DFT results

Formula & Symmetry & System & Method & Volume per atom [Å³ per atom] & expt. \\
\hline
RuCo2NiSi8 & Pmmm & (001) in-plane biaxial strain of +0.75% & PBEsol & 13 & - \\
Co3Cu & I4/mmm & - & EAM (force field) & 11 & - \\
Pb2SbNbO6 & Amm2 & -1.2% biaxial strain in the (001) plane & PW91 & 18 & - \\
Sr2CaF6 & Immm & (001) in-plane biaxial strain of +3.6% & PBE+D3 & 16 & - \\
Mn3AlC & Pm-3m & - & PBE & 11 & - \\
TaWMo2 & P2/m & (001) in-plane biaxial strain of +2% & PBE & 17 & - \\
Nb6CN2 & P-3m1 & (0001) in-plane biaxial strain of -2% & PBEsol & 13 & - \\
In4Te2SeS & P3m1 & - & PBE+D3(BJ) & 31 & - \\
ordered Zr0.25Ti0.75O2 & P-4m2 & under 16 GPa pressure & SevenNet-0 (machine-learned potential) & 12 & - \\
TaW2MoP4 & Pmm2 & +2% uniaxial deformation along [100] & PBE & 15 & - \\
rock-salt silver bromide & Fm-3m & under 1 GPa pressure & r²SCAN & 24 & AgBr (Fm-3m) at ambient pressure: volume 24.04 Å³/atom (diffraction) \\
In2Sn5 & C2/m & +1% uniaxial deformation along [100] & PBE & 28 & - \\
ordered InP0.5As0.5 & P3m1 & - & revPBE & 29 & - \\
TaNbO4 & Cmmm & - & PBEsol+U & 12 & - \\
ordered Ge0.2Si0.8 & C2/m & +1% uniaxial deformation along [010] & Tersoff (force field) & 21 & - \\
Ge7Si5 & P3m1 & (10-10) in-plane biaxial strain of -3% & GFN1-xTB (tight binding) & 23 & - \\
SRO (SrRuO3) & I4/mcm & (001) in-plane biaxial strain of -3% & MACE-MPA-0 (machine-learned potential) & 12 & unstrained SrRuO3 (Pnma): volume 12.08 Å³/atom (diffraction) \\
pyrite-type germanium dioxide & - & - & PBEsol & 9 & GeO2 (P42/mnm): volume 9.23 Å³/atom (diffraction) \\
PbAs2S4 & Pnma & under 6 GPa pressure & PBE & 20 & PbAs2S4 (Pnma) at ambient pressure: volume 23.16 Å³/atom (diffraction) \\
SnHf2SiO8 & P2 & - & PBE & 11 & - \\
InGaAlN3 & P3m1 & -2.4% uniaxial deformation along [0001] & MACE-MPA-0 (machine-learned potential) & 12 & - \\
SrPbSn2O6 & Amm2 & +3% uniaxial strain along [010] & MACE-MPA-0 (machine-learned potential) & 14 & - \\
ordered Ge0.5Si0.5O2 & Cmmm & - & r²SCAN & 9 & - \\
hafnium carbide (HfC) & P63mc & - & PET-OMAD-S (machine-learned potential) & 14 & - \\